First-principles data

Compound, Symmetry, Method, Remark, Result, experiment
LiSiB, "F-43m, #216", HSE06, -, theoretical smallest direct gap 3.13 eV, -
K4Na2Al2H11, "P4mm, #99", r²SCAN, -, theoretical smallest direct gap 1.39 eV, -
Cd2InGe2N5, C2221, HSE06, -, theoretical smallest direct gap 1.59 eV, -
TmInF6, "P-6, #174", HSE06, 4f levels left out, theoretical smallest direct gap 7.38 eV, -
NaTiVF6, P1, r2SCAN+U, -, theoretical smallest direct gap 1.52 eV, -
BaCaZr2O6, R32, HSE06, -, theoretical smallest direct gap 5.26 eV, -
Ag2P3, "C2/m, #12", HSE06, -, theoretical smallest direct gap 1.56 eV, -
pyrochlore La2Hf2O7, "Fd-3m, #227", r2SCANh, -, theoretical smallest direct gap 5.81 eV; theoretical energy gap including spin-orbit interaction 5.67 eV; theoretical density 7.96 g/cm³; energy above the convex hull of competing phases -73 meV/atom, "density 7.84 g/cm³ (pyrochlore); La2Hf2O7 (Fd-3m): band gap 5.6 eV (film, photoconductivity)"
Na6(C2)(CN2)2, "C2/m, #12", HSE06, -, theoretical smallest direct gap 4.72 eV, -
Cs2UO4, I4/mmm, HSE06, -, theoretical smallest direct gap 3.81 eV, -
PbFCl-type LaOI, P4/nmm, PBE, -, theoretical smallest direct gap 3.35 eV, "optical gap 4.82 eV (powder, diffuse reflectance edge)"
Ba2BiNpO6, C2/m, HSE06, -, theoretical smallest direct gap 3.04 eV, -